crystal  symmetry  case  observed  functional  remark  cell volume per atom [Å3/atom]
Tl₆SiGeF₁₄  Cmmm, #65  -  -  r2SCAN meta-GGA  -  16.7
TaNb₂MoCo₈  R3m, #160  -2% biaxial strain parallel to (0001)  -  DFT (PBEsol)  -  11.7
SrAl₂ZrO₆  R32, #155  at p = 12 GPa  -  CHGNet 0.3.0 (machine-learned potential)  -  9.9
NaLaI₄  Pmc2₁, #26  -  -  DFT-LDA  -  36.7
boron phosphate  P2₁, #4  at p = 15 GPa  BPO4 (P3121) at ambient pressure: volume 9.48 Å³/atom (diffraction)  PBEsol+D3(BJ)  -  8.8
rhodium  -  at p = 3 GPa  Rh (Fm-3m) at ambient pressure: volume 13.75 Å³/atom (diffraction)  MEAM (force field)  -  13.6
Cs₂ZrF₄Cl₂  P4/mmm, #123  -  -  DFT (PBE)  doubtful  27.6
ordered Ge₀.₂₅Si₀.₇₅O₂  P312, #149  P312 ordering, 50% unlike pairs  -  rigid-ion Morse (force field)  -  17.6
CsCl-type HgMn  Pm3̄m, #221  -  volume 18.38 Å³/atom (diffraction)  DFT (PBEsol)  -  16.9
titanium orthosilicate  P6̄m2, #187  -  -  SevenNet-0+D3(BJ) (machine-learned potential)  -  20.8
strontium zirconate  Imma, #74  -  SrZrO3 (Pnma): volume 13.79 Å³/atom (diffraction)  MACE-MPA-0 (machine-learned potential)  -  14.4
zinc oxide  Cmc2₁, #36  -  ZnO (P63mc): volume 11.90 Å³/atom (293 K, diffraction)  rigid-ion Morse (force field)  -  11.6